Computed values

| compound | symmetry | system | theory | mean atomic volume [Å^3/atom] | lab value |
|---|---|---|---|---|---|
| Pb2Se3S | Fmm2 | - | vdW-DF-C09 | 26 | - |
| MgO (magnesium oxide) | P4_2/mnm | uniaxial [110] strain of -0.5% | PBEsol | 12 | unstrained MgO (Fm-3m): volume = 9.34 Å³/atom (296 K, diffraction) |
| IrRhPt10 intermetallic | I4/mmm | - | HSE06 | 15 | - |
| MoGeO2 | C2/m | -3% biaxial strain in the (010) plane | LDA | 11 | - |
| Pt3Au6ZnHg2 intermetallic | Cmm2 | - | PBEsol | 17 | - |
| La2HfN (lanthanum hafnium nitride) | Immm | - | PET-OMat-S (machine-learned potential) | 26 | - |
| Sc3GaO (scandium gallium oxide) | P6_3/mmc | - | MACE-MPA-0 (machine-learned potential) | 17 | - |
| Ti2Mo intermetallic | C2/m | - | LDA | 15 | - |
| YZrZnCd intermetallic | I4/mmm | - | PBEsol | 21 | - |
| WGeSi | P-62m | - | PBEsol | 15 | - |
| CdCo2P2 | I4/mmm | +0.75% biaxial strain in the (100) plane | PBEsol | 13 | - |
| rhombohedral LaAlO3 | - | - | vdW-DF3-opt2 | 11 | volume = 10.85 Å³/atom (diffraction) |
| TaNbAsP | Imm2 | - | optPBE-vdW | 17 | - |
| Rb2CuAuO4 (rubidium copper gold oxide) | Amm2 | - | PBEsol | 21 | - |
| Pd4ZnCuAl2 intermetallic | Cmmm | - | r²SCAN | 14 | - |
| CuNiSn intermetallic | P4_2/mmc | - | PBEsol | 16 | - |